DFT results

KCaBr2I (space group Pmma) by MACE-MPA-0 (machine-learned potential) (remark: without LO-TO splitting) → highest-frequency Γ mode without LO–TO splitting 191 cm^-1
BaSrZrPbO6 (space group F-43m) by SevenNet-l3i5 (machine-learned potential) (remark: without LO-TO splitting) → highest-frequency Γ mode without LO–TO splitting 748 cm^-1
CoCd2TeO6 (space group Fm-3m) by PET-OMat-S (machine-learned potential) (remark: without LO-TO splitting) → highest-frequency Γ mode without LO–TO splitting 750 cm^-1
CdHgSeTe (space group P3m1) by Stillinger-Weber (force field) (remark: without LO-TO splitting) → highest-frequency Γ mode without LO–TO splitting 240 cm^-1
Fe3Ir2Co3Ga2 (space group P4mm) by MACE-MPA-0 (machine-learned potential) (remark: without LO-TO splitting) → highest-frequency Γ mode without LO–TO splitting 254 cm^-1
WNi (space group P4/mmm), +0.8% biaxial strain parallel to (001) by CHGNet 0.3.0 (machine-learned potential) (remark: without LO-TO splitting) → highest-frequency Γ mode without LO–TO splitting 207 cm^-1
Al2NP (space group R3m), -2.4% biaxial strain parallel to (0001) by vdW-DF-cx (remark: without LO-TO splitting) → highest-frequency Γ mode without LO–TO splitting 640 cm^-1
CdZnTe2 (space group R3m) by DFT-PBE (remark: without LO-TO splitting) → highest-frequency Γ mode without LO–TO splitting 166 cm^-1
tetragonal rutile SnO2, +1.5% axial strain along [100] at fixed cross-section by rigid-ion Morse (force field) (remark: without LO-TO splitting) → highest-frequency Γ mode without LO–TO splitting 835 cm^-1 [expt.: unstrained SnO2 (rutile, P42/mnm): highest zone-centre phonon 779.5 cm⁻¹ (powder, 80 K, Raman spectroscopy)]
Cu3Au-type La3In by DFT-PBEsol (remark: without LO-TO splitting) → highest-frequency Γ mode without LO–TO splitting 114 cm^-1
Al3AsSb2 (space group Imm2), -3% biaxial strain parallel to (001), zero out-of-plane strain by DFT-PBE (remark: without LO-TO splitting) → highest-frequency Γ mode without LO–TO splitting 360 cm^-1
In2AlSbAs2 (space group P3m1), +0.8% biaxial strain parallel to (0001) by PET-OMat-S+D3(BJ) (machine-learned potential) (remark: without LO-TO splitting) → highest-frequency Γ mode without LO–TO splitting 342 cm^-1